Computed values

SnPt3Se8 (C2/m, #12), neutral interstitial fluorine, 24-atom supercell by HSE06 -> calculated maximum gap around the Fermi energy 0.451 eV, calculated energy of the lowest unoccupied state relative to the highest occupied state 0.000 eV
KCaCl3 (Cmcm), Bi substituting for Ca, 1 in 6 by PBEsol -> calculated maximum gap around the Fermi energy 2.695 eV, calculated energy of the lowest unoccupied state relative to the highest occupied state 0.593 eV
ordered Ga0.25Al0.75P0.25As0.75 (Amm2, #38), neutral arsenic on the phosphorus site, 64-atom supercell by LDA -> calculated maximum gap around the Fermi energy 1.093 eV, calculated energy of the lowest unoccupied state relative to the highest occupied state 1.093 eV
CuInSnS4 (Imma), Si substituting for In, 1 in 4 by HSE06 -> calculated maximum gap around the Fermi energy 1.147 eV, calculated energy of the lowest unoccupied state relative to the highest occupied state 0.000 eV; vs experimental value: undoped CuInSnS4 (alloy, Fd-3m): band gap 1.52 eV (UV-vis-NIR spectroscopy)
zinc orthosilicate-II, calcium replacing zinc, 1 in every 8 substituted by HSE12s -> calculated maximum gap around the Fermi energy 5.197 eV, calculated energy of the lowest unoccupied state relative to the highest occupied state 5.197 eV; vs experimental value: undoped Zn2SiO4 (willemite, R-3): band gap 5.4 eV
ordered YIn1.5Al1.5N4 (P-4, #81), neutral interstitial oxygen, 32-atom supercell by AM05 (remark: doubtful) -> calculated maximum gap around the Fermi energy 0.512 eV
NaLaSe2 (R-3m, #166) by r2SCAN -> calculated maximum gap around the Fermi energy 2.531 eV, calculated energy of the lowest unoccupied state relative to the highest occupied state 2.531 eV
InBiTe (Pnma, #62), antimony replacing tellurium, x_Sb = 12.5% by B3PW91 (remark: doubtful) -> calculated maximum gap around the Fermi energy 0.798 eV, net spin magnetisation per cell 0.000 μB, largest local spin magnetic moment μ_spin 0.000 μB
Bi2S3O12 (C2/c, #15), antimony replacing bismuth, 1 in every 4 substituted by GW (G0W0@HSE06) -> calculated maximum gap around the Fermi energy 6.976 eV, calculated energy of the lowest unoccupied state relative to the highest occupied state 6.976 eV
K2H2AlOF5 (Cmcm) by PBEsol -> calculated maximum gap around the Fermi energy 5.937 eV, calculated energy of the lowest unoccupied state relative to the highest occupied state 5.937 eV
CrMnSb2O8 (Cmmm, #65), neutral interstitial helium, 24-atom supercell by HSE06 (remark: not the ground state) -> calculated maximum gap around the Fermi energy 2.026 eV, calculated energy of the lowest unoccupied state relative to the highest occupied state 2.026 eV, net spin magnetisation per cell 14 μB, largest local spin magnetic moment μ_spin 3.775 μB
ordered In0.6Ga0.4Sb (Cm, #8), aluminum replacing gallium, 1 in every 6 substituted by Hartree-Fock -> calculated maximum gap around the Fermi energy 5.588 eV, calculated energy of the lowest unoccupied state relative to the highest occupied state 5.588 eV